{"formula": "PbSiCl6", "sg": "C2", "xc": "optB88-vdW", "volume [Å³/atom]": 28.7}
{"formula": "monoclinic AlGaV₂Se₈", "sg": "C2, monoclinic", "xc": "PET-MAD-S 1.6 (machine-learned potential)", "volume [Å³/atom]": 27.0}
{"formula": "rhombohedral ordered SnSe₀.₅Te₀.₅", "sg": "R3̄m, rhombohedral", "xc": "PET-OMAD-S (machine-learned potential)", "volume [Å³/atom]": 28.6}
{"formula": "scheelite LuVO₄", "xc": "PBE", "volume [Å³/atom]": 11.5, "lab value": "LuVO4 (I41/amd): volume = 12.80 Å³/atom (298 K, diffraction)"}
{"formula": "monoclinic TiSnSe₄", "sg": "P2/m, monoclinic", "xc": "PBE+D3(BJ)", "volume [Å³/atom]": 23.3}
{"formula": "Al3As2Sb", "sg": "Imm2", "xc": "PET-OMAD-S (machine-learned potential)", "volume [Å³/atom]": 24.8}
{"formula": "pyrite FeS₂", "xc": "PET-OMat-S (machine-learned potential)", "volume [Å³/atom]": 13.0, "lab value": "volume = 13.25 Å³/atom (diffraction)"}
{"formula": "orthorhombic TiNiGe", "sg": "Pnma, orthorhombic", "xc": "PBE", "volume [Å³/atom]": 14.1}
{"formula": "orthorhombic ordered In₀.₂Ga₀.₈As", "sg": "Imm2, orthorhombic", "xc": "PBE", "volume [Å³/atom]": 24.9}
{"formula": "cubic CsPbBr3", "sg": "Pm-3m", "xc": "r2SCAN", "volume [Å³/atom]": 41.8, "lab value": "volume = 40.45 Å³/atom (diffraction)"}
{"formula": "orthorhombic HfZr₂TiN₂", "sg": "Amm2, orthorhombic", "xc": "PET-OMAD-S (machine-learned potential)", "volume [Å³/atom]": 14.6}
{"formula": "cubic ZrSb", "sg": "P2₁3, cubic", "xc": "PET-MAD-S 1.6 (machine-learned potential)", "volume [Å³/atom]": 23.0}